First-principles data

We ran PBEsol on triclinic CoNiAl12 in P-1 (+1.2% uniaxial strain along [001]) and found that its density of states within about 0.4 eV of the Fermi energy is 0.405 states/eV per atom, its E_strain is 0.302 meV atom⁻¹ and its axial stress under uniaxial loading (tensile positive) is 0.523 GPa.
We ran HSE06+D3 on trigonal ordered In0.625Ga0.375Se0.875S0.125 in P3m1 and found that its calculated direct gap Eg,dir is 1.321 eV.
When monoclinic Cu2CdGeS2Se2 in C2 is calculated with MACE-MPA-0 (machine-learned potential), the volume is 22.1 Å³ per atom.
When rhombohedral ordered Cd0.375Zn0.625Se0.5Te0.5 in R3m (-0.75% uniaxial strain along [0001]) is calculated with PET-OMAD-S (machine-learned potential), the volume is 27.2 Å³ per atom.
When Hf3PdCoCuAl3 in P-6 is calculated with LDA, the calculated electronic band gap is 0.00 eV.
We ran MACE-MPA-0 (machine-learned potential) on TiAu3 in Pmmn and found that its volume is 17.3 Å³ per atom.
We ran PET-OMat-S+D3(BJ) (machine-learned potential) on trigonal Hf2PtS6 in P-3m1 and found that its ΔHf is -1.29 eV/atom.
When monoclinic HfSn2S4Se2 in C2/m is calculated with MS0 (remark: doubtful: it includes the strain energy of another functional's geometry), the ΔHf is -0.72 eV/atom.
We ran MACE-MPA-0 (machine-learned potential) on orthorhombic Nb3Mo2Co in Cmmm (remark: without LO-TO splitting) and found that its highest-frequency Γ mode without LO–TO splitting is 247 cm⁻¹.
When orthorhombic SnH3Cl in Cmc21 (at 1 GPa) is calculated with r2SCAN+D3(BJ), the me* is 0.45 m_0.
When cubic SrCrF6 in Fm-3m is calculated with MS-B86bl, the ΔHf is -2.92 eV/atom.
We ran r2SCAN+rVV10 on monoclinic GeBiSbSe4 in Pm (Pm order with 67% unlike pairs) and found that its ΔHf is -0.28 eV/atom.
When LaYO2Te in I4mm (-1.6% biaxial strain in the (001) plane) is calculated with PBEsol, the mh* (harmonic average over directions) is 0.438 m_0, the E_strain is 6.120 meV atom⁻¹ and the mean biaxial stress (tension positive) is -3.119 GPa.
We ran rev-vdW-DF2 on AuSe2Br6 in P-1 (at 2 GPa) and found that its calculated electronic band gap is 0.00 eV.
We ran r2SCAN on monoclinic ordered Cd0.625Mg0.375S0.875Te0.125 in Cm and found that its volume is 25.4 Å³ per atom.
We ran MACE-MPA-0 (machine-learned potential) on orthorhombic ordered In0.75Ga0.25Te0.5S0.5 in F222 and found that its ΔHf is -0.32 eV/atom.
We ran RPA@r2SCAN on tetragonal Ca2Rh in I4/mmm and found that its energy relative to the Fm-3m phase is -67.99 meV atom⁻¹.
We ran PET-MAD-S 1.6 (machine-learned potential) on tetragonal AgMg5 in I4/mcm (remark: without LO-TO splitting) and found that its highest-frequency Γ mode without LO–TO splitting is 287 cm⁻¹.
When In2GaP3 in C2/m is calculated with PBEsol, the calculated electronic band gap is 0.00 eV.
When CsNbI5Cl in P1 is calculated with M05-2X, the calculated direct gap Eg,dir is 3.825 eV.
Measurements on S (C2/c) at ambient pressure find a volume of 25.31 Å³/atom (163 K, diffraction). When monoclinic S in C2/c (at 3 GPa) is calculated with rev-vdW-DF2, the volume is 20.9 Å³ per atom.
We ran HSE06@PBE on triclinic ordered CdSe0.5S0.25Te0.25 in P1 (P1 order with 60% unlike pairs) and found that its calculated electronic band gap is 1.20 eV.
We ran r2SCAN on LaBi in P4/mmm (at 1.5 GPa) (remark: doubtful) and found that its ⟨vF⟩ is 3.653 10⁵ m/s.
Experimentally, SiO2 (P42/mnm) has an optical gap of 8.75 eV (single crystal, 290 K, optical absorption threshold). We ran TASK on orthorhombic SiO2 in Ama2 and found that its calculated direct gap Eg,dir is 8.796 eV.
We ran PBEsol on cubic NaAg3HfTe4 in P-43m (remark: without LO-TO splitting) and found that its highest-frequency Γ mode without LO–TO splitting is 206 cm⁻¹.
We ran WC on monoclinic Ga4As3F3 in Cm and found that its volume is 18.8 Å³ per atom.
When BeHg2SSe2 in Cmc21 is calculated with HSE06, the calculated electronic band gap is 1.31 eV.
We ran PBEsol on trigonal Sn5Ge10Pb in P3m1 (+1% biaxial strain in the (0001) plane) and found that its volume is 27.9 Å³ per atom.
When trigonal NbTiMoS6 in P3m1 (+2% biaxial strain in the (0001) plane) is calculated with r2SCAN+D3(BJ), the unit-cell edge length a is 3.342 Å, the c is 17.94 Å, the mass density is 4.108 g/cc, the average nearest-neighbor distance is 2.451 Å, the min. Ti–1NN distance is 2.438 Å and the largest Ti–ligand distance in the first coordination shell is 2.438 Å.
We ran LDA on rhombohedral Na2InBiI6 in R3 and found that its ΔHf is -1.25 eV/atom.
We ran PBEsol on Ba2ZnMoO6 in Fm-3m (remark: doubtful) and found that its shear sound speed (polycrystalline) is 3.064 km s⁻¹ and its Debye temperature from elastic wave velocities is 432.4 K.
When monoclinic RuFeP2 in P21/m is calculated with r2SCAN (remark: doubtful: it includes the strain energy of another functional's geometry), the ΔHf is -0.50 eV/atom.